First-principles data

We ran r²SCAN on hexagonal TaTi2C2Si (#187) (-0.8% uniaxial deformation along [11-20]) and found that its volume is 12.2 Å³/atom.

We ran r2SCAN+rVV10 on Al2NI (P-6m2) (on the lattice of Ga2NI) and found that its density of states within about 0.2 eV of the Fermi level is 0.171 states/eV per atom.

We ran r²SCAN on AuPd4In3 (P-6m2) and found that its volume is 18.7 Å³/atom.

We ran r²SCAN on tetragonal Sr2CoAu2O6 (#139) and found that its magnetic moment is 0.00 μB/atom.

When CdI2-type MgI2 (P-3m1) (+2.4% biaxial strain in the (0001) plane) is calculated with PBE+D3(BJ), the lowest optical phonon at the zone centre (negative if imaginary) is 65.47 cm⁻¹.

When Cd4SeSTe2 (Pm) (-1.2% biaxial strain in the (001) plane) is calculated with r²SCAN, the calculated band gap is 0.54 eV.

We ran optB88-vdW on spinel trihafnium tetranitride and found that its calculated band gap is 0.84 eV. In the lab, Hf3N4 (I-43d) shows a band gap of 1.8 eV (at an unstated temperature, by x-ray absorption and emission).

When Al4PAs3 (Cm) (-2.25% biaxial strain in the (001) plane, other dimensions held) is calculated with GGA-PBEsol, the lowest optical phonon at the zone centre (negative if imaginary) is 61.94 cm⁻¹, the mean electronic relative permittivity is 9.132 and the long-wavelength refractive index (mean over directions) is 3.022.